First-principles data

According to r²SCAN, the point defect Mn_Co in Mg4Co in C2/c (1/6 substitution) has a mean density of states in a window of roughly ±0.4 eV centred on EF of 0.422 states/eV per atom, a spin polarization P close to the Fermi level of -20.63 %, a net spin magnetization integrated over the cell of 10.45 Bohr magnetons and a highest spin moment of any atom of 3.947 Bohr magnetons. At the GGA-PBEsol level, the (110) surface of MgYScAl in F-43m (10.0 Å film) shows a specific surface energy of 1.3 J m-2. According to GGA-PBEsol, the point defect Vac_Se (q = 0) (site 1 of 3) in MgZn5S3Se3 in Cm (36-atom supercell, referenced to the pure elements) has an E_form of 3.5 eV. At the HSE level, the (110) surface of Mg2Nb2O7 in C2/m (10.4 Å film) shows a VBM depth below vacuum of 8.3 eV. According to PET-MAD-S 1.6 (machine-learned potential), the (100) surface of Cs2MgCl4 in I4/mmm (5.1 Å film) has a specific surface energy of 0.2 J m-2. According to GGA-PBEsol, a Tl2ZnSnSe4(100) slab in I-42m (4.0 Å thin film) has a specific surface energy of 0.2 J m-2. At the vdW-DF3-opt1 level, the point defect Ca_i (q = 0) in Ca2AgGa3Al4 in P-4m2 (simulation box of 30 atoms) shows a mean density of states in a window of roughly ±0.4 eV centred on EF of 0.311 states/eV per atom. According to vdW-DF-C09, V2IrC in P63/mmc has a computed electronic band gap of 0.0 eV. According to HSE06+D3, a sheet of HBiSe2O6 in Cc (3-layer stack) has a cleavage energy of 0.2 J m-2. According to r²SCAN, the (110) surface of TiMnRh2 in P4/mmm (6.5 Å film) has a workfunction of 4.6 eV. At the HSE level, the (100) surface of SrNi2Sb2 in P4/nmm (4.5 Å film) shows a workfunction of 3.9 eV. At the SevenNet-0 (machine-learned potential) level, Zn4P2BrCl in I-4 shows a maximum phonon frequency at Γ (simulation cell) of 331.1 1/cm and a mixing energy relative to Zn2PBr and Zn2PCl in the I-42d structure of 2.253 meV per atom. According to HSE, Zn substituting for Cd in Ag2CdSiS4 in Pmn21 (1 in 4) has a computed max. energy gap near EF of 2.278 eV and a computed energy of the lowest unoccupied state relative to the highest occupied state of 2.278 eV. Experimentally, undoped Ag2CdSiS4 (Pmn21) has a band gap of 2.56 eV (powder, diffuse reflectance). At the HSE level, a neutral S interstitial in Cd6Zn2SSe7 in P3m1 (48-atom cell, from the pure elements) (remark: doubtful: it includes the strain energy of another functional's geometry) shows an E_form of 1.2 eV. At the GGA-PBEsol level, the point defect Pb_Sc in ScGa2AlN4 in Pm (1/4 substitution) shows a substitution energy E_sub of 6.0 eV. At the HSE level, the (001) surface of Ru2CoAl2 in I4/mmm (7.0 Å film) shows a computed electronic band gap of 0.0 eV. At the GGA-PBEsol level, the point defect Vac_Rh (q = 0) (site 1 of 3) in Sr2Rh4Sn3Sb in P-4m2 (30-atom supercell, referenced to the pure elements) shows an E_form of 0.9 eV. According to rev-vdW-DF2, vanadium on the Ti site in TiAl2 in P63/mmc (1/12 substitution) has a mean density of states in a window of roughly ±0.4 eV centred on EF of 0.507 states/eV per atom. According to GGA-PBEsol, an Y2Pd2Cu3(001) slab in C2/m (11.8 Å thin film) has a mean density of states in a window of roughly ±0.2 eV centred on EF of 0.658 states/eV per atom. At the LDA level, Fe4NiAl3 in Cmmm shows a mean density of states in a window of roughly ±0.4 eV centred on EF of 1.355 states/eV per atom, a spin polarization P close to the Fermi level of -7.61 % and a highest spin moment of any atom of 0.186 Bohr magnetons. According to SevenNet-l3i5 (machine-learned potential), La4In3 in R-3 has an elastic modulus C11 of 51.88 GPa, an elastic modulus C12 of 34.43 GPa, an elastic modulus C13 of 34.36 GPa, an elastic modulus C33 of 54.49 GPa and an elastic modulus C44 of 4.46 GPa. According to r²SCAN, the point defect F_i (q = 0) in Rb2KPdF6 in I4/m (30-atom supercell, referenced to the pure elements) has an E_form of -1.3 eV. According to GGA-PBEsol, an IrNi(001) slab in I41/amd (5.6 Å thin film) has a workfunction of 5.4 eV. At the r2SCAN-L level, Ti2TaNbC4 in I4/mmm shows a mean density of states in a window of roughly ±0.4 eV centred on EF of 0.302 states/eV per atom. At the GGA-PBEsol level, MgTi2Co3 in P4/mmm shows a net magnetic moment μ of 0.1 μ_B/atom. According to PET-OMat-S (machine-learned potential), Zr3N2 in R3m has a lowest zone-center optical phonon frequency (negative if imaginary) of 96.10 1/cm. According to r2SCAN+SOC, a Sr2PtIn6(0001) slab in P-3m1 (12.6 Å thin film) has a computed electronic band gap of 0.0 eV. At the N12 level, an ordered Hg0.25Zn0.75Se(11-20) slab in P3m1 (4.1 Å thin film) shows a conduction band minimum below the vacuum level of 3.4 eV. According to GGA-PBEsol, the point defect F_N (next to 2 Hf and 4 Sc) in Sc5Hf3N8 in R-3m (1/16 substitution) has a mean density of states in a window of roughly ±0.4 eV centred on EF of 0.239 states/eV per atom. At the PET-OMAD-S+D3(BJ) (machine-learned potential) level, stibnite Sb2S3 in Pnma shows an enthalpy of formation of -0.4 eV/atom. Measurements on it find a formation enthalpy of -36 kcal/mol (298 K). According to GGA-PBEsol, a GaAlS2Se(010) slab in Cm (5.6 Å thin film) (remark: doubtful: the cells may differ in a second way, such as a distortion that only some of them made, so their differences needn't come from the stated change) has a specific surface energy of 0.5 J m-2. At the GFN1-xTB (tight binding) level, Nb9BiS17 in R3m (remark: doubtful: it relaxed to a cell whose proportions differ from the given one's by over 8%) shows a mean density of states in a window of roughly ±0.4 eV centred on EF of 0.926 states/eV per atom.